Calculated properties

## AlGaBN$_{3}$ (Imm2)
GGA-PBEsol results
remark: without LO-TO splitting
highest zone-center phonon frequency: 955 cm-1

## PdPtFe$_{2}$ (P4/mmm), (001) in-plane biaxial strain of +1.6%
HSE results
net magnetic moment: 1.9 μB/atom

## NbTaSc$_{2}$O$_{8}$ (P$\bar{1}$)
SevenNet-0+D3(BJ) (machine-learned potential) results
bulk modulus: 196 GPa

## PtLiCsF$_{6}$ (P312), at the lattice parameters of RbLiPtF$_{6}$
HSE results
calculated band gap: 4.9 eV

## LaPd5Al2 (I4/mmm)
HSE results
volume: 17 Å³/atom

## Si2Te3S (Cm)
r2SCAN+D4 results
volume: 34 Å³/atom

## BaLaAl2O6 (Fm-3m)
HSE results
bulk modulus: 176 GPa

## InPdRuLi (F$\bar{4}$3m)
WC results
volume: 15 Å³/atom

## ZnGa2 (Fm-3m)
r²SCAN results
formation energy: 0.0 eV/atom

## CrMnB$_{2}$ (Amm2), at the lattice parameters of WCrB$_{2}$
HISS results
remark: doubtful: the cells may be in different spin or electronic states, so their differences needn't come from the stated change
spin polarisation near the Fermi level: 34.06 %

## Ta$_{2}$CaO$_{6}$ (C2/m)
vdW-DF2 results
mean electron effective mass: 1.33 m_e

## TiCaN$_{2}$ (Pmmn)
GGA-PBEsol results
formation energy: -1.6 eV/atom

## Sn₂SSeTe₂ (P3m1), biaxially strained by -2% in the (0001) plane
r2SCAN+rVV10 results
density of states within about 0.2 eV of the Fermi level: 0.261 states/eV per atom
energy relative to the unstrained cell: 7.452 meV/atom
mean in-plane stress, positive in tension: -2.044 GPa

## PdFe$_{2}$Ti$_{3}$ (P4/mmm)
MACE-MPA-0 (machine-learned potential) results
volume: 14 Å³/atom

## IrMgSb (F$\bar{4}$3m)
PET-OMat-S (machine-learned potential) results
longitudinal speed of sound in a polycrystal: 4.344 km/s
transverse speed of sound in a polycrystal: 2.254 km/s
elastic Debye temperature: 274.7 K

## Co2FeSi (Fm-3m), -1.2% uniaxial strain along [001]
MACE-MPA-0 (machine-learned potential) results
remark: without LO-TO splitting
highest zone-center phonon frequency: 293 cm-1

## W3MoS3Se5 (P3m1), at 1.5 GPa
HSE06+D3(BJ) results
lowest optical phonon at the zone centre (negative if imaginary): 25.65 cm⁻¹

## ZnBaAsH (P3m1)
TASK results
calculated smallest direct gap: 2.101 eV

## Na₂YScSe₄ (P2/m)
WC results
calculated band gap: 1.4 eV

## In$_{2}$MgS$_{4}$ (I$\bar{4}$2m)
GGA-PBEsol results
volume: 25 Å³/atom
experiment: In2MgS4 (Fd-3m): volume 21.80 Å³/atom (diffraction)

## ZnCaSi (Imma)
rVV10 results
density of states within about 0.2 eV of the Fermi level: 0.335 states/eV per atom

## W$_{2}$HfO$_{8}$ (P$\bar{3}$m1)
r2SCAN+D3(BJ)-ATM+SOC results
volume: 16 Å³/atom

## Ga$_{3}$MgCa$_{2}$ (R$\bar{3}$m), at the lattice parameters of Ca$_{2}$MgAl$_{3}$
AM05 results
density of states within about 0.2 eV of the Fermi level: 0.490 states/eV per atom

## chalcopyrite CuGaTe2 (I-42d), +2% uniaxial strain along [100]
r²SCAN results
volume: 27 Å³/atom